First-principles data

BeCd3Se4 (I-42m) | DD-r2SCANH | calculated smallest direct gap 2.434 eV
ZrAu (P4/nmm) | DFT-r2SCAN | lowest zone-center optical phonon frequency (negative if imaginary) 88.33 cm^-1
CaYPt₂ (P4/mmm, no. 123), -0.75% uniaxial strain parallel to [001] | DFT-HSE06 | lowest zone-center optical phonon frequency (negative if imaginary) 70.63 cm^-1
PdCuGa2 (P4/mmm) | DFT-HSE06 | average volume per atom 14 A^3/atom
fluorite-type PtSn₂ (Fm3̄m, no. 225) | optB86b-vdW | average volume per atom 23 A^3/atom [expt.: volume = 22.19 Å³/atom (diffraction)]
Fe3Zn (Pm-3m) | MACE-MPA-0 (machine-learned potential) | Hill-averaged shear modulus G_H 49.33 GPa | E_Hill 133.6 GPa | single-crystal elastic constant C11 175.0 GPa | single-crystal elastic constant C12 141.5 GPa | single-crystal elastic constant C44 97.71 GPa | Poisson's ratio (Voigt–Reuss–Hill average) 0.354
Fe₅Ni₃ (R32, no. 155) | PBEsol+DMFT | maximum PM-phase persistent d-shell moment 2.188 Bohr magnetons | max. d-shell μ_inst 2.561 Bohr magnetons
KZrF₅ (Immm, no. 71), -1.5% equibiaxial strain in (001), other strain components zero | SG4 | calculated band gap 6.1 eV
Ca₄Cu₃AuGa₂ (Cm, no. 8), biaxial ε_∥ = +1%, (001) plane | BEEF-vdW | density of states N(E) averaged over approximately E_F ± 0.2 eV 0.480 states/eV per atom | strain energy 0.991 meV per atom | average in-plane stress (tensile positive) 0.833 GPa
CdSn₃Se₄ (P4/mmm, no. 123), under +1.5% shear between [100] and [001] | DFT-PBEsol | lowest zone-center optical phonon frequency (negative if imaginary) 21.64 cm^-1
FrAtBrCl (R3m, no. 160) | DFT-r2SCAN | ⟨ε_∞⟩ 3.426 | n_∞ (orientational average) 1.851 | birefringence Δn (n_e − n_o) 0.439
Rb₃MoO₃F₃ (R3, no. 146) | optB88-vdW | formation energy -2.8 eV per atom
Nb4CuIn (I422) | DFT-r2SCAN | volumetric mass density 8.534 g/cm^3 | average nearest-neighbor distance 2.663 Å | lattice parameter along the a axis 6.413 Å | lattice parameter c 5.205 Å | mean In-site bond distance (CN = 10) 2.738 Å
KNaSbH (P3m1) | DFT-r2SCAN | average volume per atom 29 A^3/atom
NiCu (Amm2), on the lattice of RhCu | r2SCAN+rVV10 | net magnetic moment μ 0.3 μB per atom
Be₃ZnSe₄ (P4̄3m, no. 215) | DFT-PBEsol | lowest zone-center optical phonon frequency (negative if imaginary) 102.2 cm^-1 | ⟨ε_∞⟩ 6.407 | n_∞ (orientational average) 2.531 | birefringence Δn (n_e − n_o) 0.000
SrCa₃Ni₄C₄ (I4̄2m, no. 121) | DFT-HSE06 | calculated band gap 0.0 eV
BeHf (Cmcm, no. 63) | DFT-HSE06 | calculated band gap 0.0 eV
RhCu2 (C2/m) | PBEsol+DMFT | maximum PM-phase persistent d-shell moment 0.215 Bohr magnetons | max. d-shell μ_inst 1.175 Bohr magnetons | quasiparticle mass enhancement 1.220
CaSe₃ (Cmcm, no. 63) | DFT-PBEsol | frequency of the highest optical mode at Γ in the computed cell 270.1 cm^-1
InGa2Sb3 (Imm2) | AM05 | formation energy -0.1 eV per atom
La₃GaO (Pm3̄m, no. 221) | PBEsol+SOC | density of states N(E) averaged over approximately E_F ± 0.4 eV 0.679 states/eV per atom
IrPt2Al3 (Cmmm) | DFT-r2SCAN | calculated band gap 0.0 eV
PdCo₂Sn₄ (R3̄m, no. 166) | DFT-PBEsol | calculated band gap 0.0 eV
ZrTiNb₂N₄ (Pmmm, no. 47) | optB88-vdW | density of states N(E) averaged over approximately E_F ± 0.2 eV 0.476 states/eV per atom
LuScB₂O₆ (R3̄, no. 148), -1% uniaxial strain parallel to [0001] | DFT-HSE06 | average volume per atom 11 A^3/atom
FrCsIn₂S₄ (C2, no. 5) | DFT-HSE06 (remark: doubtful: it includes the strain energy of another functional's geometry) | FrInS₂–CsInS₂ mixing energy (C2/c endmembers as reference) 1.003 meV per atom
V₄MoW₃ (Fmmm, no. 69) | r2SCAN+SOC | formation energy -0.1 eV per atom
CuGaSe2 (P3m1) | MS2 | average volume per atom 22 A^3/atom [expt.: CuGaSe2 (I-42d): volume = 21.76 Å³/atom (293 K, diffraction)]
antifluorite dimagnesium carbide | DFT-r2SCAN (remark: without LO-TO splitting) | highest optical phonon frequency at Γ 415 cm^-1
CdHg₅Te₆ (P3m1, no. 156), +1.6% uniaxial strain parallel to [0001] | DFT-r2SCAN | lowest zone-center optical phonon frequency (negative if imaginary) 14.86 cm^-1
Cd₂ZnS₂Te (I4̄m2, no. 119) | DFT-PBEsol (remark: without LO-TO splitting) | highest optical phonon frequency at Γ 278 cm^-1